{"compound": "L21 SnNi2Sc", "method": "PET-OMAD-S (machine-learned potential)", "remark": "without LO-TO splitting", "top zone-centre optical mode [cm-1]": 247}
{"compound": "D022 Al3Ti", "method": "GGA-PBEsol", "c-axis resistivity–mean free path product [10⁻¹⁶ Ω m²]": 14.66}
{"compound": "orthorhombic NbHfB4", "space_group": "Pmmm", "method": "PET-OMAD-S (machine-learned potential)", "Voigt–Reuss–Hill shear modulus [GPa]": 201.7, "VRH Young's modulus [GPa]": 476.2, "highest Γ-point phonon frequency of the simulation cell [cm-1]": 782.4, "enthalpy of mixing ΔH_mix from the P6/mmm end members HfB2 and NbB2 [meV per atom]": -13.29, "VRH Poisson's ratio": 0.180, "polycrystalline P-wave velocity [km/s]": 7.465, "expt.": "Nb0.5Hf0.5B2 (alloy, P6/mmm): Young's modulus 586 GPa (97.4% dense, micro-indentation at 3 N)"}
{"compound": "hexagonal Ga2Y", "space_group": "P6/mmm", "system": "biaxial ε∥ = +3.6%, (0001) plane", "method": "GGA-PBEsol", "ρλ perpendicular to the c-axis [10⁻¹⁶ Ω m²]": 15.48, "c-axis resistivity–mean free path product [10⁻¹⁶ Ω m²]": 11.04, "avg. in-plane stress (+ = tension) [GPa]": 2.559}
{"compound": "tetragonal ordered CdS0.5Se0.5", "space_group": "P-4m2", "system": "biaxial ε∥ = -0.8%, (001) plane", "method": "GGA-PBEsol", "directionally averaged hole effective mass (harmonic mean) [m₀]": 0.184, "Voigt–Reuss–Hill shear modulus [GPa]": 16.03, "VRH Young's modulus [GPa]": 44.01, "elastic tensor component C11 [GPa]": 84.44, "elastic tensor component C12 [GPa]": 36.01}
{"compound": "B1 YSe", "system": "biaxial ε∥ = +2%, (001) plane", "method": "GGA-PBE", "D(E) averaged from about 0.2 eV below to about 0.2 eV above EF [states/eV per atom]": 0.534, "average vF [10⁵ m/s]": 7.779, "elastic strain energy [meV per atom]": 11.57, "avg. in-plane stress (+ = tension) [GPa]": 3.704, "directionally averaged bare plasma frequency [eV]": 6.115, "ħω_p,ab [eV]": 6.053}
{"compound": "alpha-Li2O", "system": "biaxial ε∥ = +2.4%, (111) plane", "method": "rigid-ion Morse (force field)", "V/N [Å³ per atom]": 8.5, "expt.": "unstrained Li2O (Fm-3m): volume 8.19 Å³/atom (diffraction)"}
{"compound": "hexagonal BaLiAs", "space_group": "P-6m2", "system": "at 1 gigapascals", "method": "r²SCAN", "directionally averaged hole effective mass (harmonic mean) [m₀]": 0.232}